DFT results

Task: estimate the DFT-HSE06 result for AlB4N5 (I-4m2, tetragonal) (under uniaxial strain of +2% in the [110] direction, other dimensions fixed).
Answer: calculated smallest direct gap 4.992 eV

Task: estimate the DFT-PBEsol result for VPd2Ni (P4/mmm, tetragonal) (keeping the VPd2Au lattice).
Answer: calculated band gap 0.0 eV

Q: What does SevenNet-0 (machine-learned potential) give for MgGa2 (R-3m, rhombohedral)?
A: The lowest optical phonon at the zone centre (negative if imaginary) is 114.6 cm⁻¹.

Q: What does HLE16 give for CaMgAsCl (R-3m, rhombohedral) (at 1.5 gigapascals)?
A: The calculated smallest direct gap is 3.138 eV.

Task: estimate the DFT-PBEsol result for Ba2BiSbO6 (R-3, rhombohedral).
Answer: static dielectric constant 32

Task: estimate the DFT-PBEsol result for Sr4PbTe4Se (Cm, monoclinic).
Answer: formation energy -1.5 eV per atom

Task: estimate the PET-OMat-S (machine-learned potential) result for InGa5P4As2 (P1, triclinic).
Answer: lowest optical phonon at the zone centre (negative if imaginary) 60.39 cm⁻¹

Q: What does MACE-MPA-0 (machine-learned potential) give for NbS (P-6m2, hexagonal)?
A: The volume is 15 Å³ per atom.
Experimentally, it has a volume of 15.55 Å³/atom (diffraction).

Q: What does DFT-r2SCAN give for Na2PbSnCl6 (R3) (-3% uniaxial strain along [0001])?
A: The volume is 28 Å³ per atom.

Task: estimate the DFT-r2SCAN result for K4SnPbSe2Te2 (Pm, monoclinic).
Answer: lowest optical phonon at the zone centre (negative if imaginary) 36.09 cm⁻¹, mean electronic relative permittivity 5.295 and long-wavelength refractive index (mean over directions) 2.301

Task: estimate the optB88-vdW+SOC result for Zr2Co2Ag (Immm, orthorhombic) (-1.5% (001) biaxial strain).
Answer: density of states within about 0.2 eV of the Fermi level 0.890 states/eV per atom, largest spin moment on one atom 0.304 μB and largest orbital moment on one atom, in size 0.026 μB

Q: What does DFT (LDA) give for CsRbKP (F-43m, cubic)?
A: The mean electron effective mass is 0.13 electron masses.

Task: estimate the DFT-HSE06 result for CaZnSi3 (I4mm, tetragonal).
Answer: calculated band gap 0.0 eV

Q: What does PET-OMat-S (machine-learned potential) give for SrYRu2Si2 (P4mm, tetragonal)?
A: The bulk modulus is 50 GPa.

Task: estimate the DFT-PBEsol result for RhCuTe4 (P2/m, monoclinic) (+0.8% uniaxial strain parallel to [100]).
Answer: volume 24 Å³ per atom

Task: estimate the r2SCAN+SOC result for CsYIn2I6 (R3).
Answer: volume 50 Å³ per atom